Simulation summary

## Al3 As4 In3 Sb2 (space group P3m1)
HSE06 hybrid DFT results
bulk modulus: 60 GPa

## AgZn2InO4 (space group I-42m)
DFT (PBEsol) results
bulk modulus: 122 GPa

## Ir2 Sc3 Zn1 (space group P4/mmm)
HSE06 hybrid DFT results
bulk modulus: 130 GPa

## Cd1 Cu4 Mg1 O6 (space group Pmm2)
HSE06 hybrid DFT results
bulk modulus: 94 GPa

## ordered NbW0.5Mo0.5 (space group Fm-3m)
DFT (PBEsol) results
bulk modulus: 242 GPa

## ordered Sn0.5Ge0.5C2 (space group P3m1)
PET-OMAD-S (machine-learned potential) results
bulk modulus: 144 GPa

## Ge1 Mn2 Pt1 (space group P4/mmm)
HSE06 hybrid DFT results
bulk modulus: 109 GPa

## Cd3 Hg1 Se1 Te3 (space group R3m)
Stillinger-Weber (force field) results
bulk modulus: 45 GPa

## Mo1 N3 Nb1 Zr1 (space group P3m1)
DFT (PBEsol) results
bulk modulus: 316 GPa

## Hf2 S2 Se4 Ti1 (space group C2/m)
MACE-MPA-0+D3(BJ) (machine-learned potential) results
bulk modulus: 43 GPa

## ordered Hf0.25Zr0.75C (space group Pm-3m)
PET-OMAD-S (machine-learned potential) results
bulk modulus: 226 GPa

## Pt1 Se1 (space group P4_2/mmc)
DFT (PBEsol) results
bulk modulus: 120 GPa

## As1 Nb1 (space group I4_1md)
DFT (PBEsol) results
bulk modulus: 178 GPa
observed: bulk modulus 180 GPa (tetragonal, high-pressure XRD)

## Cs1 Lu1 Te2 (space group R-3m)
DFT (PBEsol) results
bulk modulus: 31 GPa

## Ba2Au (space group Fm-3m)
DFT (PBEsol) results
bulk modulus: 24 GPa

## Fe2 Ga1 Ti3 (space group P4/mmm)
DFT (PBEsol) results
bulk modulus: 171 GPa